Computed values

## RbCdSbF₆ (P312)
r2SCAN results
cell volume per atom: 20.2 Å³/atom

## aluminum orthoarsenate (I4̄), +2% biaxial strain in the (001) plane
MS-PBEl results
cell volume per atom: 17.5 Å³/atom
observed: unstrained AlAsO4 (P3121): volume 13.66 Å³/atom (diffraction)